Pb₄AlV₃O₁₃ (R3m, rhombohedral)
functional: PBE+U
enthalpy of formation: -2.2 eV per atom

NbMoReWS₈ (Pmm2, orthorhombic)
functional: r2SCAN+D3(BJ)
enthalpy of formation: -0.9 eV per atom

ordered MoSe₁.₅Te₀.₅ (P3m1, trigonal)
functional: PBE+D3(BJ)
calculated min. direct gap: 1.117 eV
expt.: MoSe1.5Te0.5 (alloy, P63/mmc): optical gap 1.42 eV (1 layer, photoluminescence peak)

NaCo₅O₃F₅ (Cm, monoclinic), under uniaxial strain of +3% in the [010] direction
functional: GGA-PBE
remark: not the ground state
net magnetic moment μ: 1.1 μB/atom

HfSi7C8 (P3m1)
functional: GLLB-SC
m_h* (harmonic average over directions): 0.832 mₑ

Al2InGa3N6 (P31m)
functional: PET-OMat-S (machine-learned potential)
bulk modulus B: 166 GPa

CsNiAs₂Te₇ (C2, monoclinic)
functional: r²SCAN
remark: doubtful: it includes the strain energy of another functional's geometry
enthalpy of formation: -0.1 eV per atom

Li₂MgSnGe₂ (R3m, rhombohedral)
functional: GGA-PBE
cell length a: 4.500 Å
cell parameter along the c axis: 22.06 Å
density ρ: 3.890 g/cm3
mean NN distance: 2.679 Å
shortest bond length from Sn to its first coordination sphere: 2.679 Å
maximum distance from Sn to its first-shell neighbors: 3.325 Å

LuYSc2O6 (P4/mmm)
functional: HSE06
calculated E_gap: 3.9 eV

Ta₃VO₁₀ (Pm, monoclinic), at p = 5 GPa
functional: GLLB-SC
remark: doubtful
effective mass of electrons: 2.53 mₑ

HfNb₃Si₄ (Pmmn, orthorhombic)
functional: GGA-PBEsol
enthalpy of formation: -0.4 eV per atom

CoAg2Cu5 (P3m1)
functional: WC
net magnetic moment μ: 0.2 μB/atom

Cu₂ZnZrS₄ (I-4, tetragonal)
functional: PBE+rVV10L
effective mass of electrons: 0.65 mₑ

AlOCl, 2D slab
functional: GGA-PBEsol
mean NN distance: 2.012 Å
geometric thickness (center to center of the outermost atoms): 5.002 Å
cell length a: 3.138 Å
lattice parameter b: 3.637 Å
average distance from the Al site to its 6 nearest neighbors: 2.050 Å

LaLuO₃ (P3m1, trigonal)
functional: AM05
remark: doubtful
effective mass of electrons: 1.16 mₑ

Sc₂InAlN₄ (C2/m, monoclinic)
functional: GGA-PBE
bulk modulus B: 193 GPa

rock-salt MoN (Fm-3m), on the lattice of TiN
functional: LAK
near-Fermi-level density of states (DOS, window half-width ≈ 0.2 eV): 0.729 states/eV per atom
average v_F: 6.706 10⁵ m/s

ordered Cd₀.₅Zn₀.₅O (P3m1, trigonal), biaxially strained by +0.75% in the (0001) plane
functional: HSE06
calculated min. direct gap: 1.466 eV

TiMoAlC (P-6m2, hexagonal)
functional: GGA-PBEsol
atomic volume: 13 Å^3/atom

MnFePtPd (Pmmm), on the lattice of MnFePtNi
functional: GGA-PBE
near-Fermi-level density of states (DOS, window half-width ≈ 0.4 eV): 0.770 states/eV per atom
max. atomic spin moment m_s: 3.102 Bohr magnetons

ZrSnP2Cl2, sheet
functional: r²SCAN
mean NN distance: 2.453 Å
geometric thickness (center to center of the outermost atoms): 3.215 Å
cell length a: 3.820 Å
lattice parameter b: 6.688 Å
average distance from the Sn site to its 6 nearest neighbors: 3.011 Å

HfSSe, sheet
functional: MS2
CBM depth below vacuum: 5.0 eV

ordered PtGe₀.₂₅Si₀.₇₅ (Pm, monoclinic)
functional: SevenNet-l3i5 (machine-learned potential)
atomic volume: 16 Å^3/atom

Pb2ZrTiO6 (Pmm2)
functional: GW (G0W0 from PBEsol)
calculated min. direct gap: 3.776 eV

SiO₂ (Ima2, orthorhombic), biaxially strained by +1% in the (001) plane
functional: GGA-PBEsol
strain-induced change in total energy: 0.895 meV per atom
average in-plane stress (tensile positive): 1.169 GPa

Hf₂TaTiSi₄ (Pm, monoclinic)
functional: SevenNet-0 (machine-learned potential)
lowest Γ-point phonon frequency excluding acoustic modes (imaginary reported as negative): 76.12 cm-1

ZrGe3O8 (Pm)
functional: GGA-PBE
remark: doubtful
m_h* (harmonic average over directions): 7.418 mₑ

TaTe₂, 2D slab
functional: PET-OMat-S (machine-learned potential)
lowest Γ-point phonon frequency excluding acoustic modes (imaginary reported as negative): 107.0 cm-1

SnMoS4 (Cm), -1.5% biaxial strain in the (100) plane
functional: PBE+D3(BJ)
atomic volume: 19 Å^3/atom

MoTe₂, 2D slab
functional: HSE06@PBE
E_vac − E_VBM: 4.9 eV

InFeNAs (P3m1, trigonal)
functional: r²SCAN
near-Fermi-level density of states (DOS, window half-width ≈ 0.2 eV): 0.483 states/eV per atom

ScCu₂InO₄ (P-3m1, trigonal)
functional: GGA-PBEsol
bulk modulus B: 142 GPa